CrTaN2 (chromium tantalum nitride) [#166] by PBEsol => calculated bandgap 0.00 eV
ordered Sn0.5Ge0.5TiO4 [#143], 3 GPa by r2SCAN => relative volume variation -14.89 %
SnGe2C [#160] by MACE-MPA-0 (machine-learned potential) => elastic stiffness c44 29.75 GPa, VRH Poisson's ratio 0.339, empirical Vickers hardness estimate 5.003 GPa, aggregate compressional wave velocity V_P 4.815 km/s, polycrystalline transverse sound velocity 2.376 km/s, Debye temperature from elastic constants 295.0 K
HfZrO4 [P-4m2], +1.6% uniaxial strain along [110] by r2SCAN (remark: doubtful) => hole eff. mass (directional harmonic avg.) 1.545 m_0
ordered Mo0.5W0.5S2 [#187], +0.5% isotropic strain within the (0001) plane by PBE+D3(BJ) => calculated bandgap 0.79 eV; vs experiment: unstrained Mo0.5W0.5S2 (alloy, P63/mmc): band gap = 1.4 eV (photoluminescence at ambient conditions)
Zr2InSi [P63/mmc] by MACE-MPA-0 (machine-learned potential) => average volume per atom 22.4 Å³/atom
Ca3FeN3 (calcium iron nitride) [#176] by r2SCAN => net magnetization 0.00 Bohr magnetons per atom
GeY2S4 [#119] by LDA => ΔE_f -1.64 eV atom⁻¹
Ag2AuSn [Fm-3m], on the lattice of Ag2NiSn by PBE => N(E) within ~0.2 eV of E_F 0.233 states/eV per atom, average electron speed at the Fermi level 11.84 10⁵ m/s
RbGe2AsBr2 [#187] by PET-OMat-S (machine-learned potential) => bulk modulus B_0 30 GPa
CdCuPb2O4 (cadmium copper lead oxide) [#107] by rVV10 => average volume per atom 17.4 Å³/atom
W2MoO9 [Cmmm], +2% uniaxial strain along [100] by PET-OMat-S (machine-learned potential) => average volume per atom 15.7 Å³/atom